Computed values

orthorhombic InBr (indium bromide) [Cmcm] | rev-vdW-DF2 | cell parameter a: 4.508 angstrom | length of lattice vector b: 12.34 angstrom | c lattice constant: 4.630 angstrom [lab value: a = 4.46, b = 12.39, c = 4.73 Å (diffraction, on the paper's own axes)]
tetragonal KCu4S3 (potassium copper sulfide) [P4/mmm], C atom occupying a S lattice site (4-fold site), 1 out of 12 | DFT-LDA | DOS near E_F (about ±0.4 eV): 0.446 states/eV per atom
hexagonal W2GeSi(11-20) [P-6m2], 7.8 Å thick layer | DFT (PBE) | DOS near E_F (about ±0.2 eV): 0.703 states/eV per atom
orthorhombic Al3InP2AsSb [Pmm2] | DFT (PBE) (remark: doubtful) | relative permittivity ε_r (electronic contribution, averaged over directions): 10.64 | polarization-averaged long-wavelength refractive index: 3.262
HfTiGe2Si2 [F222], (110) surface, 6.5 Å film | DFT (PBE) | DOS near E_F (about ±0.2 eV): 0.439 states/eV per atom
cubic WGe (tungsten germanide) [P213], (001) face, 12.5 Å thick layer | r2SCAN meta-GGA | DOS near E_F (about ±0.2 eV): 0.513 states/eV per atom
monoclinic Ca2InN (calcium indium nitride) [P21/m] | DFT (PBE) | cell parameter a: 3.502 angstrom | length of lattice vector b: 5.012 angstrom | c lattice constant: 10.36 angstrom
O3-type NaCrS2 [R-3m] | DFT (PBEsol) | mean atomic volume: 17.4 Å^3/atom [lab value: volume = 17.67 Å³/atom (4 K, diffraction)]
trigonal B2S2Te [P-3m1] | PBE+D3(BJ) | DOS near E_F (about ±0.2 eV): 0.284 states/eV per atom
La2OS2 [P21/c] | DFT (PBEsol) | calculated band gap E_g: 2.24 eV
Ru [Fm-3m] | AM05 | DOS near E_F (about ±0.4 eV): 1.114 states/eV per atom
WMoTe4 [Pmma], sheet, 2 layers | PBE0@PBE | IP: 5.20 eV